First-principles data

LiAg₇ [Fm-3m, #225], In atom occupying an Ag lattice site (In_Ag) (next to 12 Ag), 14.3% In substitution; DFT (LDA); unit-cell edge length a 8.050 Å; average nearest-neighbor distance at the 12-coordinate dopant site 2.846 Å; atomic volume change ΔΩ/Ω0 3.432 %
Li₃Mg₂ [C2/m, #12]; DFT-PBE; unit-cell edge length a 14.35 Å; length of lattice vector b 4.803 Å; length of lattice vector c 3.027 Å; volumetric mass density 1.113 g/cc; mean NN distance 2.938 Å; ∠(a, c) of the conventional cell 97.05 °
Y₃SiF₅ [P-62m, #189]; DFT-PBEsol; unit-cell edge length a 6.848 Å; length of lattice vector c 3.798 Å
InAl3Sb4 [Amm2]; DFT-PBEsol; unit-cell edge length a 4.426 Å; length of lattice vector b 8.846 Å; length of lattice vector c 12.49 Å
GeSi4 [Cm], Al substituting for Ge, 1 in 6; DFT-PBEsol; unit-cell edge length a 6.696 Å; length of lattice vector b 19.42 Å; length of lattice vector c 3.870 Å; average nearest-neighbor distance at the 4-coordinate dopant site 2.429 Å; atomic volume change ΔΩ/Ω0 0.503 %
ruthenium; DFT (LDA); unit-cell edge length a 2.679 Å; length of lattice vector c 4.222 Å; volumetric mass density 12.79 g/cc; mean NN distance 2.617 Å; shortest nearest-neighbor distance 2.617 Å; vs experiment: a = 2.7, c = 4.27 Å (hcp, 298 K), density = 12.2 g/cm³ (hexagonal close packed)
hafnium germanate [Cmmm, #65], Ga atom occupying a Ge lattice site (Ga_Ge), -0.8% biaxial strain in the (010) plane (indexed on the ordered cell), 1 in 4; DFT-PBEsol; unit-cell edge length a 6.447 Å; length of lattice vector b 6.650 Å; length of lattice vector c 3.019 Å; average nearest-neighbor distance at the 6-coordinate dopant site 1.994 Å; atomic volume change ΔΩ/Ω0 0.260 %
spinel CdCr2Se4 [Fd-3m]; DFT-PBEsol; unit-cell edge length a 10.69 Å; vs experiment: a = 10.755 Å (spinel)
α-tungsten disilicide, Ga atom occupying a Si lattice site (Ga_Si), doped with 25% gallium and biaxially strained by -0.5% in the (001) plane; DFT-PBEsol; unit-cell edge length a 3.188 Å; length of lattice vector c 8.043 Å; average nearest-neighbor distance at the 10-coordinate dopant site 2.640 Å; atomic volume change ΔΩ/Ω0 2.653 %
Mg3HgSTe3 [P3m1]; DFT-PBEsol; unit-cell edge length a 4.453 Å; length of lattice vector c 14.32 Å
FeB-type TiSi [Pnma]; DFT-PBE; unit-cell edge length a 6.534 Å; length of lattice vector b 3.647 Å; length of lattice vector c 5.006 Å; volumetric mass density 4.230 g/cc; mean NN distance 2.486 Å; shortest nearest-neighbor distance 2.406 Å; vs experiment: a = 6.55, b = 3.64, c = 4.99 Å (published cell of synthetic TiSi, on the paper's own axes), density = 4.21 g/cm³ (X-ray)
NaGa₄ [I4/mmm, #139]; DFT-PBEsol; unit-cell edge length a 4.215 Å; vs experiment: a = 4.23, c = 11.272 Å (diffraction)
MgHgZnTe₃ [Imm2, #44], Cl atom occupying a Te lattice site (Cl_Te) (next to 2 Hg and 2 Zn), 6.67% Cl substitution; DFT-PBEsol; unit-cell edge length a 4.477 Å; length of lattice vector b 4.465 Å; length of lattice vector c 19.35 Å; average nearest-neighbor distance at the 4-coordinate dopant site 2.959 Å; atomic volume change ΔΩ/Ω0 1.073 %
SnGeSe₂ [Pmc2₁, #26], biaxially strained by -0.5% in the ordered crystal's own (001) plane; rev-vdW-DF2; unit-cell edge length a 4.012 Å; length of lattice vector b 4.423 Å; length of lattice vector c 11.36 Å
Mo3ReS8 [Pmm2], Cl substituting for S (site 1 of 4), 6.25% Cl; PBE+D3(BJ); unit-cell edge length a 3.126 Å; length of lattice vector b 12.07 Å; length of lattice vector c 5.446 Å; average nearest-neighbor distance at the 3-coordinate dopant site 2.499 Å; atomic volume change ΔΩ/Ω0 0.029 %
CdHgSSe [P3m1, #156]; DFT-PBE; unit-cell edge length a 4.307 Å; length of lattice vector c 7.047 Å
1T-hafnium disulfide; r²SCAN+D3(BJ); unit-cell edge length a 3.630 Å; length of lattice vector c 5.880 Å; vs experiment: a = 3.64 Å (hexagonal)
CuPt-ordered In₂PAs, Sn atom occupying an In lattice site (Sn_In) (next to 3 As and 1 P), 1 in every 14 substituted; DFT (r2SCAN); unit-cell edge length a 4.251 Å; length of lattice vector c 21.02 Å; average nearest-neighbor distance at the 4-coordinate dopant site 2.618 Å; atomic volume change ΔΩ/Ω0 1.320 %
Sc₂InN₃ [Immm, #71], Ge atom occupying a N lattice site (Ge_N) (site 1 of 2), 1 in every 15 substituted; DFT (r2SCAN); unit-cell edge length a 3.286 Å; length of lattice vector b 4.655 Å; length of lattice vector c 9.798 Å; average nearest-neighbor distance at the 6-coordinate dopant site 2.530 Å; atomic volume change ΔΩ/Ω0 5.817 %
W₂MoN₃ [Pmn2₁, #31], O atom occupying a N lattice site (O_N) (next to 3 Mo and 3 W), 8.33% O substitution; DFT-PBE; unit-cell edge length a 2.871 Å; length of lattice vector b 8.726 Å; length of lattice vector c 4.995 Å; average nearest-neighbor distance at the 6-coordinate dopant site 2.317 Å; atomic volume change ΔΩ/Ω0 1.534 %
NbSiC2 [P3m1], N substituting for C (next to 3 Nb and 1 Si), 25% N; DFT (r2SCAN); unit-cell edge length a 3.168 Å; length of lattice vector c 11.02 Å; average nearest-neighbor distance at the 4-coordinate dopant site 2.038 Å; atomic volume change ΔΩ/Ω0 -2.568 %
InGaAlN₃ [P2₁, #4]; DFT-PBEsol; unit-cell edge length a 5.659 Å; length of lattice vector b 5.273 Å; length of lattice vector c 5.663 Å; volumetric mass density 5.747 g/cc; mean NN distance 1.944 Å; ∠(a, c) of the conventional cell 119.9 °
Mo₃WSi₈ [Immm, #71]; DFT-PBE; unit-cell edge length a 4.558 Å; length of lattice vector b 7.878 Å; length of lattice vector c 9.116 Å; volumetric mass density 7.064 g/cc; mean NN distance 2.607 Å; shortest nearest-neighbor distance 2.595 Å
CdSn5O6 [Pmm2], N substituting for O (site 1 of 4), 1 in 12; r²SCAN+D3(BJ); unit-cell edge length a 3.787 Å; length of lattice vector b 11.37 Å; length of lattice vector c 4.721 Å; average nearest-neighbor distance at the 4-coordinate dopant site 2.168 Å; atomic volume change ΔΩ/Ω0 0.471 %
Al₃InGa₂TeSe₅, sheet; DFT-PBEsol; unit-cell edge length a 3.834 Å; length of lattice vector b 10.12 Å; mean NN distance 2.480 Å; thickness excluding van der Waals radii 5.197 Å; average distance from In to its 4 nearest neighbors 2.644 Å; average distance from Al to its 4 nearest neighbors 2.513 Å
W2Se3Te [P3m1]; rev-vdW-DF2; unit-cell edge length a 3.359 Å; length of lattice vector c 13.35 Å
Hf₃S₅Se, As atom occupying a S lattice site (As_S) (site 1 of 2) in a sheet, 20% As substitution; DFT (r2SCAN); unit-cell edge length a 6.293 Å; thickness excluding van der Waals radii 3.138 Å; average nearest-neighbor distance at the 3-coordinate dopant site 2.698 Å; relative variation of the area per atom -1.389 %
TaSi₄C₅ [P3m1, #156], As atom occupying a C lattice site (As_C) (site 5 of 5), 1 in every 20 substituted; DFT-PBEsol; unit-cell edge length a 3.161 Å; length of lattice vector c 13.26 Å; average nearest-neighbor distance at the 4-coordinate dopant site 2.233 Å; atomic volume change ΔΩ/Ω0 3.276 %
Cu2ZnSnSe4 [I-42m]; DFT-PBEsol; unit-cell edge length a 5.672 Å; length of lattice vector c 11.30 Å; vs experiment: a = 5.681, c = 11.34 Å (stannite, 300 K)
tetragonal lead(II) oxide; rev-vdW-DF2; unit-cell edge length a 4.033 Å; volumetric mass density 9.047 g/cc; mean NN distance 2.341 Å; mean interlayer d-spacing 5.039 Å; vs experiment: a = 3.972 Å (tetragonal (red, litharge)), density = 9.334 g/cm³ (litharge, tetragonal, X-ray)
WMoN2 [P3m1], Sb substituting for Mo, 25% Sb; DFT-PBEsol; unit-cell edge length a 2.935 Å; length of lattice vector c 6.460 Å; average nearest-neighbor distance at the 4-coordinate dopant site 2.332 Å; atomic volume change ΔΩ/Ω0 4.281 %
MoCr2Ge6 [C222]; DFT-PBE; unit-cell edge length a 4.764 Å; length of lattice vector b 8.220 Å; length of lattice vector c 6.682 Å